{"compound": "Mg4GeSiO8", "space_group": "P3m1", "system": "+2.25% biaxial strain in the (10-10) plane, other dimensions held", "method": "DFT-PBEsol", "⟨d_NN⟩ [angstrom]": 1.825, "shortest Mg–X distance (X in the first shell) [angstrom]": 2.052, "longest Mg–neighbour distance in the first coordination sphere [angstrom]": 2.326}
{"compound": "RhCu₂", "space_group": "#139", "method": "DFT-PBEsol", "density of electronic states g(E) within roughly 0.2 eV on either side of the Fermi level [states/eV per atom]": 1.092, "average band velocity magnitude at E_F [10⁵ m/s]": 3.081}
{"compound": "AlIn₇P₈", "space_group": "#187", "method": "vdW-DF-cx", "calculated band-gap energy [eV]": 0.00}
{"compound": "MgZn₇Te₈", "space_group": "#6", "method": "PET-MAD-S 1.6 (machine-learned potential)", "mean atomic volume [Å³/atom]": 29.1}
{"compound": "TaWN₂", "space_group": "#187", "system": "at the lattice parameters of TaNbN₂", "method": "rev-vdW-DF2", "density of electronic states g(E) within roughly 0.2 eV on either side of the Fermi level [states/eV per atom]": 0.446, "average band velocity magnitude at E_F [10⁵ m/s]": 5.198}
{"compound": "Sb₂Ga₂P₃Cl₃", "space_group": "#25", "method": "SevenNet-l3i5 (machine-learned potential)", "E_f [eV per atom]": -0.23}
{"compound": "HgZn2Sn", "space_group": "F-43m", "method": "DFT-PBE", "mean atomic volume [Å³/atom]": 21.8}
{"compound": "alpha-quartz GeO2", "space_group": "P3121", "observed": "density 4.25 g/cm³ (hexagonal, 298 K), a = 4.98 Å (quartz)", "method": "DFT-PBEsol", "crystal density [g/cm^3]": 4.245, "unit cell dimension a [angstrom]": 4.980, "c [angstrom]": 5.717, "shortest interatomic distance involving Ge [angstrom]": 1.769}
{"compound": "CoBi2GeO6", "space_group": "R3", "system": "-0.75% biaxial strain in the (0001) plane", "method": "DFT-PBE", "net spin moment [μB/atom]": 0.30}
{"compound": "GeGa₂Sb₂Te₇", "space_group": "#156", "method": "DFT (LDA)", "mean atomic volume [Å³/atom]": 27.9}
{"compound": "In₂NP", "space_group": "#123", "method": "DFT-r2SCAN", "density of electronic states g(E) within roughly 0.2 eV on either side of the Fermi level [states/eV per atom]": 0.344, "average band velocity magnitude at E_F [10⁵ m/s]": 4.881}
{"compound": "WSeTe", "space_group": "P-6m2", "system": "-1.5% biaxial strain in the (0001) plane", "method": "PBE+D3(BJ)", "remark": "doubtful", "static ε_r": 16.5}
{"compound": "In2GaSbAs2", "space_group": "P3m1", "method": "DFT-PBEsol", "mean atomic volume [Å³/atom]": 28.5}
{"compound": "CoSO4", "space_group": "Cmcm", "system": "at 3 GPa", "observed": "CoSO4 (Pnma) at ambient pressure: volume 11.45 Å³/atom (diffraction)", "method": "DFT-PBE", "mean atomic volume [Å³/atom]": 11.1}
{"compound": "RuBi₂FeO₆", "space_group": "#12", "method": "LDA+U", "net spin moment [μB/atom]": 0.50}
{"compound": "MgSnO₂", "space_group": "#11", "system": "uniaxial [010] strain of -0.5%", "method": "DFT-PBEsol", "mean atomic volume [Å³/atom]": 15.8}
{"compound": "Ge₅Si₃", "space_group": "#156", "system": "(0001) biaxial strain, ε = +1%", "method": "GFN1-xTB (tight binding)", "mean atomic volume [Å³/atom]": 23.8}
{"compound": "NaLaHf₂O₆", "space_group": "#123", "system": "pressure: 9 GPa", "method": "DFT-PBEsol", "mean atomic volume [Å³/atom]": 12.9}
{"compound": "Sb2SeTe2", "system": "sheet", "method": "DFT-PBEsol", "remark": "doubtful", "electron affinity (EA) [eV]": 4.18}
{"compound": "SrBiCuS₃", "space_group": "#63", "method": "MACE-MPA-0 (machine-learned potential)", "mean atomic volume [Å³/atom]": 23.4}
{"compound": "Ti", "space_group": "Im-3m", "method": "DFT-r2SCAN", "remark": "doubtful: the cell is unstable against strain in DFT", "elastic constant C11 [GPa]": 88.87, "elastic constant C12 [GPa]": 124.1, "elastic constant C44 [GPa]": 43.78}
{"compound": "MgZnCl₄", "space_group": "#10", "method": "DFT (LDA)", "conduction-band effective mass [mₑ]": 0.43}
{"compound": "tantalum monocarbide", "space_group": "#216", "observed": "TaC (Fm-3m): volume 11.04 Å³/atom (diffraction)", "method": "WC", "mean atomic volume [Å³/atom]": 13.8}
{"compound": "cubic perovskite SrNbO₃", "space_group": "#221", "observed": "SrNbO3 (Pnma): volume 13.07 Å³/atom (diffraction)", "method": "PET-OMat-S (machine-learned potential)", "mean atomic volume [Å³/atom]": 13.7}